First-principles data

crystal  space group  case  method  remark  result  experimental value
Al2La2I  P6_3/mmc, hexagonal  neutral V_La center, periodic cell with 30 atoms  r²SCAN+D3(BJ)  -  density of states within about 0.4 eV of the Fermi level 0.457 states/eV per atom  -
BiNbLi2O6  R-3, rhombohedral  (11-20) surface, film 10.5 angstroms in thickness  PBE0@PBE  -  electron affinity 5.95 eV  -
cubic BAs  F-43m  -  DFT-PBE  -  volume 14.0 Å³ per atom  volume = 13.63 Å³/atom (diffraction)
ordered Hg0.4Zn0.6S0.8Se0.2  R3m, rhombohedral  (11-20) surface, film 7.9 angstroms in thickness  DFT-HSE06  -  theoretical smallest direct gap 2.326 eV  -
ordered Zr0.5Ti0.5Si2  Amm2, orthorhombic  (010) surface, film 3.6 angstroms in thickness  DFT (LDA)  doubtful: it includes the strain energy of another functional's geometry  surface energy 2.40 J/m²  -
half-Heusler SnPdZr  -  (110) surface, film 4.5 angstroms in thickness  DFT-PBEsol  -  ionization energy 4.06 eV  -
Al9AuCoCa  P-6m2, hexagonal  Ga_Al center (10-fold site), 1 out of 18  DFT-PBEsol  -  substitution energy 0.10 eV  -
Ga2S3  R-3c  -  PET-OMat-S (machine-learned potential)  -  formation energy -0.48 eV per atom  Ga2S3 (Cc): formation enthalpy = -516 kJ/mol (298 K, thermochemical tables)
C14 Laves phase CrBe2  -  -  vdW-DF-cx  doubtful  density of states within about 0.4 eV of the Fermi level 0.367 states/eV per atom  -
omeiite (OsAs2)  Pnnm  Co substituting for Os, under +0.5% of biaxial strain in the (010) plane, 1 in 8  DFT-PBEsol  -  net spin moment of the cell 0.967 μB; largest spin moment on one atom 0.653 μB  -
Cd3SeTe2  P31m, trigonal  -  DFT-r2SCAN  -  formation energy -0.61 eV per atom  -
ordered Cd0.25Hg0.75S0.125Se0.125Te0.75  Pm, monoclinic  -  DFT-PBE  -  formation energy -0.22 eV per atom  -
CuGaS2  Pmn21  neutral Cu vacancy, 32-atom cell  DFT-PBE  -  density of states within about 0.4 eV of the Fermi level 0.132 states/eV per atom  -
GaIn5Te2Se4  -  nanosheet  DFT-PBEsol  -  mean distance to the nearest neighbour 2.637 Å; height between the outermost atoms 5.761 Å; lattice constant a 4.051 Å; lattice constant b 21.01 Å; mean distance from Se to its 3 nearest neighbours 2.627 Å; mean distance from Te to its 3 nearest neighbours 2.786 Å  -
white tin (tin)  -  (100) surface, film 11.7 angstroms in thickness  PET-OMat-S (machine-learned potential)  -  surface energy 0.37 J/m²  Sn (I41/amd): mean surface energy = 0.673 J/m² (at melting point, in vacuum, zero creep)
LuSF  R-3m, rhombohedral  Zr_Lu center (next to 6 S), doped with 12.5% zirconium  AM05  doubtful  net spin moment of the cell 0.096 μB; largest spin moment on one atom 0.046 μB  -
tetragonal spinel Cu2GeO4  -  -  DFT-PBEsol  -  density 5.702 g/cm³; lattice constant a 5.583 Å  a = 5.593, c = 9.396 Å (hausmannite type, X-ray diffraction)
tantalum phosphide  P-6m2, hexagonal  (11-20) surface, film 10.0 angstroms in thickness  DFT-PBE  -  work function 4.12 eV  -
Ni2Fe3  -  film, in (0001) orientation,, t_film ≈ 8 Å, surface ∥ parent {111}_cubic, outermost Fe → Mo  WC  doubtful  magnetic moment 0.77 μB per atom  -
Nb3Te4  P63/m  (0001) surface, 9.1 Å film  MACE-MPA-0 (machine-learned potential)  -  surface energy 0.70 J/m²  -
L10 NiPd  P4/mmm, tetragonal  (110) surface, film 7.5 angstroms in thickness  DFT-r2SCAN  -  magnetic moment 0.64 μB per atom  -
rhombohedral germanium telluride  -  (11-20) surface, film 16.9 angstroms in thickness  DFT-PBE  -  electron affinity 4.10 eV  GeTe (R3m): electron affinity = 4.2 eV (2e+20 carriers per cm³, from Al-Al2O3-GeTe junction, tunnelling)
palladium  -  film, in (10-10) orientation,, roughly 9 Å in thickness, outermost Pd sites occupied by Rh  DFT-PBEsol  -  mean distance to the nearest neighbour 2.642 Å; height between the outermost atoms 6.834 Å; distance from a replaced site to the nearest atom of the rest of the film 2.642 Å  -
ordered In0.4Ga0.2Al0.4As  R3m, rhombohedral  (11-20) surface, film 6.2 angstroms in thickness  DFT (LDA)  doubtful: it includes the strain energy of another functional's geometry  surface energy 0.79 J/m²  -